Q: What does HSE06 give for the (001) MoO8TiV2 surface [Immm] (9.8 Å thick film) (remark: doubtful)?
A: The calculated band gap is 0.22 eV.

Task: estimate the PBEsol+D3(BJ) result for a (001)-oriented film of BiCuO3 (slab thickness of about 13 Å, indexed in the ordered cell, Bi atoms nearest the surface replaced with Sb).
Answer: electron affinity 5.71 eV

Q: What does r2SCAN+D3(BJ)-ATM give for a 2D sheet of Ga2InSe2Te [Cm] (1 layer thick)?
A: The electron effective mass is 0.18 electron masses.

Q: What does PBEsol give for bromine incorporated on the oxygen sublattice (site 1 of 2) in scandium aluminate perovskite [Pnma] (1 of 24 replaced)?
A: The net spin moment of the cell is 1 μB.

Q: What does PBEsol give for scandium incorporated on the yttrium sublattice in LaNi4Y2Zn2 [C2/m] (1 of 8 replaced)?
A: The density of states within about 0.4 eV of the Fermi level is 0.696 states/eV per atom.

Q: What does HSE06 give for a neutral Be vacancy in BeInAlSe4 [I-4] (56-atom cell)?
A: The calculated widest gap near the Fermi level is 1.517 eV and the calculated gap between filled and empty levels is 1.517 eV.

Task: estimate the TASK result for the (0001) MgNiO3 surface [R-3] (13.5 Å thick film).
Answer: calculated smallest direct gap 1.292 eV

Task: estimate the LDA result for AgW [Cmme].
Answer: calculated band gap 0.00 eV

Task: estimate the TM result for antimony incorporated on the selenium sublattice in CaSeO3 (calcium selenite) [P2_1/c] (1 of 8 replaced).
Answer: net spin moment of the cell 1 μB and largest spin moment on one atom 0.229 μB

Task: estimate the r2SCAN result for manganese incorporated on the ruthenium sublattice in B2IrLaRu [I-4m2] (11.1% Mn doping).
Answer: lattice constant a 3.940 Å, lattice constant c 10.14 Å, mean distance from the doped site to its 4 nearest neighbours 2.041 Å and change in volume per atom -0.448 %

Q: What does sX-LDA give for the (010) surface of MgZn2S3 [Imm2] (17.4 Å film)?
A: The electron affinity is 3.83 eV.

Task: estimate the PBEsol result for Cd2Zn3S5 [Cm].
Answer: volume 21.2 Å³ per atom

Task: estimate the r2SCAN+rVV10 result for a neutral Sr-on-Ca antisite in SrCaMgPAs [Cmc21] (60-atom cell, from the pure elements).
Answer: formation energy 0.21 eV

Q: What does r2SCAN give for the (11-20) CuSbYb surface [P6_3mc] (8.9 Å thick film) (remark: 4f levels left out)?
A: The electron affinity is 3.20 eV.

Q: What does HSE06 give for gallium incorporated on the antimony sublattice (next to 6 Se) in Sb2Se2Te [R3m] (1 of 14 replaced)?
A: The calculated widest gap near the Fermi level is 0.658 eV and the calculated gap between filled and empty levels is 0.658 eV.

Q: What does EAM (force field) give for Au3W [Fm-3m]?
A: The volume is 17.4 Å³ per atom.

Task: estimate the LDA result for Al2As2In6P3Sb3 [Cm] (remark: doubtful: it includes the strain energy of another functional's geometry).
Answer: formation energy -0.16 eV per atom

Q: What does PBEsol give for the (100) Ge2NSc2Ti2 surface [I4/mmm] (4.0 Å thick film)?
A: The surface energy is 1.74 J/m².

Q: What does HSE06 give for a neutral missing aluminum atom (site 2 of 5) in Al7CuNiPt3 [Amm2] (24-atom cell, chemical potentials of the pure elements) (remark: doubtful: it includes the strain energy of another functional's geometry)?
A: The formation energy is 2.58 eV.

Task: estimate the r2SCAN result for aluminum incorporated on the gallium sublattice in GaGeNaO4 [I-4] (1 of 5 replaced).
Answer: lattice constant a 5.086 Å, lattice constant c 7.673 Å, mean distance from the doped site to its 4 nearest neighbours 1.749 Å and change in volume per atom -0.347 %

Task: estimate the HSE06 result for mercury incorporated on the aluminum sublattice in chalcopyrite silver aluminium sulfide (1 of 8 replaced) (remark: doubtful: it includes the strain energy of another functional's geometry).
Answer: substitution energy 4.16 eV

Q: What does r2SCAN+D3(BJ) give for the (001) Pt2Ta surface [Pnma] (17.0 Å thick film)?
A: The surface energy is 2.77 J/m².

Task: estimate the r2SCAN result for the (100) Ge2Pd2Sr surface [I4/mmm] (8.7 Å thick film).
Answer: mean distance to the nearest neighbour 2.622 Å, distance between the film's outermost nuclei 6.853 Å and shortest distance between two atoms 2.459 Å

Task: estimate the HSE06 result for magnesium incorporated on the titanium sublattice in CaO4Ti2 [Cmcm] (1 of 12 replaced).
Answer: density of states within about 0.4 eV of the Fermi level 0.041 states/eV per atom

Task: estimate the LDA result for η-AuSn4 [Ccce] (remark: doubtful: it includes the strain energy of another functional's geometry).
Answer: formation energy -0.08 eV per atom
Experiment gives AuSn4 (Aea2) a formation enthalpy of -39.5 kJ/mol (by solution calorimetry).

Q: What does TASK give for a 2D sheet of Hf2Se6Sn [P-31m] (1 layer thick)?
A: The ionization energy is 6.24 eV.

Task: estimate the WC result for a neutral Sr vacancy in Ba3SrMg8 [R3m] (48-atom cell, from the pure elements) (remark: doubtful: it includes the strain energy of another functional's geometry).
Answer: formation energy 2.12 eV

Task: estimate the optB88-vdW result for a 2D sheet of AlInTe3 [R3m] (1 layer thick) (remark: doubtful).
Answer: work function 5.38 eV

Q: What does HSE06 give for Ba2Si3O8 (dibarium trisilicate) [P2_1/c]?
A: The calculated band gap is 6.30 eV.

Task: estimate the r2SCAN result for the (0001) CoPd surface [R-3m] (8.4 Å thick film).
Answer: magnetic moment 1.10 μB per atom

Task: estimate the PBEsol result for Co3Fe2PdPt [Cm].
Answer: mean distance from Pt to its 12 nearest neighbours 2.598 Å and mean distance from Pd to its 12 nearest neighbours 2.598 Å

Q: What does PET-OMat-S (machine-learned potential) give for Ag2Hg4InGaSe8 [Pm]?
A: The transverse speed of sound in a polycrystal is 1.487 km/s and the elastic Debye temperature is 161.9 K.